First-principles data

ordered In₀.₅Al₀.₅MoO₄ (space group P3̄m1) by PET-OMAD-S (machine-learned potential) -> average volume per atom 16.0 Å3/atom
Ba-Pd-Li compound BaPdLi₂ (space group R3̄m), in the BaPdAg₂ lattice by DFT (PBEsol) (remark: without LO-TO splitting) -> ω_max(Γ) 349 1/cm
SiP (space group C2/m), uniaxial [010] strain of -1.5% by rVV10 -> average volume per atom 20.8 Å3/atom [measured: unstrained SiP (Cmc21): volume 20.64 Å³/atom (293 K, diffraction)]
Ti₂PdFeZn₂In₂ (space group P4̄m2) by DFT-LDA -> DOS near E_F (about ±0.2 eV) 0.422 states/eV per atom, DOS spin polarization near E_F -34.87 %, largest local spin magnetic moment μ_spin 1.417 μ_B